Crystal	Space group	Theory	Result	experiment
monoclinic AlLuO8Ta2	P2	MACE-MPA-0 (machine-learned potential)	lowest zone-center optical phonon frequency (negative if imaginary) 84.64 1/cm	-
HInO2	Pmn21	PET-OMat-S+D3(BJ) (machine-learned potential)	mean atomic volume 10 Å³ per atom	volume 9.80 Å³/atom (diffraction)